Calculations on CoPtGe4 (R-3m) with DFT (r2SCAN) yield a field gradient Vzz (Co) of -0.79 ×10²¹ V/m², a field gradient's asymmetry (Co) of 0.00, a quadrupole coupling size (Co) of 8.04 MHz and a highest NQR line (Co) of 1.72 MHz.
Calculations on Cu₇ZnAl₄ (P1̄, no. 2) with DFT (r2SCAN) yield a field gradient Vzz (Zn) of -1.85 ×10²¹ V/m², a field gradient's asymmetry (Zn) of 0.36, a quadrupole coupling size (Zn) of 5.47 MHz and a highest NQR line (Zn) of 1.60 MHz.
Calculations on Ca₂YVO₆ (P2₁/c, no. 14) with DFT (r2SCAN) yield a field gradient Vzz (V) of -1.30 ×10²¹ V/m², a field gradient's asymmetry (V) of 0.86, a quadrupole coupling size (V) of 1.64 MHz and a highest NQR line (V) of 0.323 MHz.
Calculations on MgCd₂O₃ (P3̄m1, no. 164) with DFT (r2SCAN) yield a field gradient Vzz (Mg) of 0.71 ×10²¹ V/m², a field gradient's asymmetry (Mg) of 0.00, a quadrupole coupling size (Mg) of 3.42 MHz, a highest NQR line (Mg) of 1.02 MHz, a field gradient Vzz (Cd) of -3.14 ×10²¹ V/m² and a field gradient's asymmetry (Cd) of 0.00.
With r2SCAN+rVV10, we obtain for AgAuIn₂Se₄ (I4̄2m, no. 121) a field gradient Vzz (Ag) of -3.02 ×10²¹ V/m², a field gradient's asymmetry (Ag) of 0.00, a field gradient Vzz (In) of 1.75 ×10²¹ V/m², a field gradient's asymmetry (In) of 0.00, a quadrupole coupling size (In) of 32.6 MHz and a highest NQR line (In) of 5.43 MHz.
With DFT (r2SCAN), we obtain for Y₂CuGa₃ (P3m1, no. 156) a field gradient Vzz (Cu) of 4.58 ×10²¹ V/m², a field gradient's asymmetry (Cu) of 0.00, a quadrupole coupling size (Cu) of 24.3 MHz and a highest NQR line (Cu) of 12.2 MHz.
With DFT (r2SCAN), we obtain for Fe₃CoAl₄ (P4/mmm, no. 123) a field gradient Vzz (Co) of 3.81 ×10²¹ V/m², a field gradient's asymmetry (Co) of 0.00, a quadrupole coupling size (Co) of 38.7 MHz and a highest NQR line (Co) of 8.30 MHz.
With r2SCAN+rVV10, we obtain for (C₄H₈N₁₀)Cl₂·2H₂O (P1̄, no. 2) a field gradient Vzz (O) of -13.4 ×10²¹ V/m², a field gradient's asymmetry (O) of 0.83, a quadrupole coupling size (O) of 8.29 MHz, a highest NQR line (O) of 2.26 MHz, a field gradient Vzz (Cl) of 1.68 ×10²¹ V/m² and a field gradient's asymmetry (Cl) of 0.86.
Calculations on Ti₈Al₄CO₃ (P3̄m1, no. 164) with DFT (r2SCAN) yield a field gradient Vzz (C) of 0.43 ×10²¹ V/m² and a field gradient's asymmetry (C) of 0.00.
Calculations on ScAgGa (Imm2, no. 44) with DFT (r2SCAN) yield a field gradient Vzz (Ag) of 13.0 ×10²¹ V/m², a field gradient's asymmetry (Ag) of 0.02, a field gradient Vzz (Ga) of 6.11 ×10²¹ V/m², a field gradient's asymmetry (Ga) of 0.04, a quadrupole coupling size (Ga) of 25.3 MHz and a highest NQR line (Ga) of 12.6 MHz.
With DFT (r2SCAN), we obtain for TlSn₂(PO₄)₃ (R3̄c, no. 167) a field gradient Vzz (Tl) of -13.1 ×10²¹ V/m², a field gradient's asymmetry (Tl) of 0.00, a field gradient Vzz (Sn) of -1.51 ×10²¹ V/m², a field gradient's asymmetry (Sn) of 0.00, a field gradient Vzz (P) of -0.68 ×10²¹ V/m² and a field gradient's asymmetry (P) of 0.62.
With DFT (r2SCAN), we obtain for Li₂Cr₂TiS₆ (C2/m, no. 12) a field gradient Vzz (Li) of 0.017 ×10²¹ V/m², a field gradient's asymmetry (Li) of 0.01, a quadrupole coupling size (Li) of 0.017 MHz, a highest NQR line (Li) of 0.008 MHz, a field gradient Vzz (Cr) of -1.10 ×10²¹ V/m² and a field gradient's asymmetry (Cr) of 0.55.
With DFT (r2SCAN), we obtain for Lu₂CH₂ (P3̄m1, no. 164) a field gradient Vzz (H) of 0.08 ×10²¹ V/m², a field gradient's asymmetry (H) of 0.00, a quadrupole coupling size (H) of 0.0057 MHz and a highest NQR line (H) of 0.0043 MHz.
With r2SCAN+rVV10, we obtain for C16H12Cl4N2O2 (C2/c) a field gradient Vzz (O) of -14.0 ×10²¹ V/m², a field gradient's asymmetry (O) of 0.56, a quadrupole coupling size (O) of 8.65 MHz, a highest NQR line (O) of 2.46 MHz, a field gradient Vzz (N) of 3.35 ×10²¹ V/m² and a field gradient's asymmetry (N) of 0.96.
Calculations on Rb₂LiSbCl₆ (Fm3̄m, no. 225) with r2SCAN+rVV10 yield a field gradient Vzz (Rb) of 0.00 ×10²¹ V/m², a field gradient Vzz (Li) of 0.00 ×10²¹ V/m², a field gradient Vzz (Sb) of 0.00 ×10²¹ V/m², a field gradient Vzz (Cl) of 10.4 ×10²¹ V/m², a field gradient's asymmetry (Cl) of 0.00 and a quadrupole coupling size (Cl) of 20.6 MHz.
Calculations on SOD-zinc oxide with DFT (r2SCAN) yield a field gradient Vzz (Zn) of -5.26 ×10²¹ V/m², a field gradient's asymmetry (Zn) of 0.00, a quadrupole coupling size (Zn) of 15.5 MHz, a highest NQR line (Zn) of 4.65 MHz, a field gradient Vzz (O) of 0.94 ×10²¹ V/m² and a field gradient's asymmetry (O) of 0.00. Experiment gives ZnO (P63mc) a quadrupole coupling of 2.406 MHz (for Zn, for ⁶⁷Zn, at 296 K, by nuclear magnetic resonance, on a single crystal).